[BEEF-vdW] GeInTe₂ (Fd3̄m, no. 227) (remark: doubtful: it includes the strain energy of another functional's geometry): formation energy = -0.1 eV/atom
[MACE-MPA-0 (machine-learned potential)] Ge₅NbSiTi₂ (C2, no. 5), at 2 gigapascals: volume = 16 Å³/atom
[rev-vdW-DF2] bismuthinite (Bi2S3) (Pnma), -1.5% biaxial strain in the (100) plane: volume = 25 Å³/atom; vs experiment: unstrained Bi2S3 (Pnma): volume = 25.11 Å³/atom (diffraction)
[r²SCAN] Pb₃SeTe₂ (Cmmm, no. 65), at 4 gigapascals: longest distance from Pb to its first shell of neighbours = 3.768 Å, change in volume = -7.503 %
[TASK] C₁₀H₇Br₂NO₃S (P1̄, no. 2): calculated band gap = 3.3 eV
[PBEsol] Ba₂O₆SnZr (P4/mmm, no. 123): bulk modulus = 158 GPa
[HSE06] MgSe₂Te₂Zn₃ (Cmm2, no. 35): calculated smallest direct gap = 2.074 eV, median energy of the optical transitions = 5.918 eV
[r2SCAN+D3(BJ)-ATM] hexachlorobenzene (P2₁/c, no. 14), (100) in-plane biaxial strain of -0.5%: hole mass (harmonic mean over directions) = 3.138 m_e, energy relative to the unstrained cell = 0.028 meV/atom, mean in-plane stress, positive in tension = -0.079 GPa